r2SCAN meta-GGA gives hexagonal ScNi6Ge6 (P6/mmm, hexagonal) a mean atomic volume of 13.2 Å³ per atom. In experiments on ScNi6Ge6 (P6/mmm), the volume is 13.41 Å³/atom (diffraction).
HSE06 hybrid DFT gives orthorhombic TlRa2LaCu2O7 (Pmm2, orthorhombic) a calculated energy band gap of 2.26 eV.